Calculated properties

LDA gives PdK<sub>2</sub>C<sub>2</sub> (P-3m1, no. 164) a lattice constant a of 4.959 Å, a lattice constant c of 5.187 Å, a crystal density of 3.136 g/cm³ and a mean NN distance of 2.061 Å. In experiments on it, a = 5.076 Å (4 K, neutron powder diffraction).

PBEsol predicts that PbSi<sub>3</sub> (Fmm2, no. 42) has an E<sub>f</sub> of 0.35 eV/atom.